{"compound": "scandium orthoaluminate", "space_group": "C2/m", "system": "(001) biaxial strain, ε = +3%", "method": "rigid-ion Morse (force field)", "V/N [A^3/atom]": 11.3, "observed": "unstrained ScAlO3 (Pnma): volume = 9.30 Å³/atom (diffraction)"}
{"compound": "Sr2GaNbO6", "space_group": "P4/mmm", "system": "sheared by +2.4% between the [100] and [001] axes", "method": "PBE", "strain energy [meV per atom]": 2.055, "σ_shear [GPa]": 2.110}